Calculated properties

Within PBEsol, clinopyroxene manganese metagermanate (remark: not the ground state) is found to have a largest single-site spin moment (m_max) of 4.244 μ_B. As measured, MnGeO3 (C2/c) has an ordered moment of 4.29 μB (for Mn, 4 K, neutron powder diffraction). Within r2SCAN+D3(BJ)-ATM, Na2Se4TaV (11-20) (No. 187) (d_slab = 8.6 Å) is found to have a largest single-site spin moment (m_max) of 2.134 μ_B.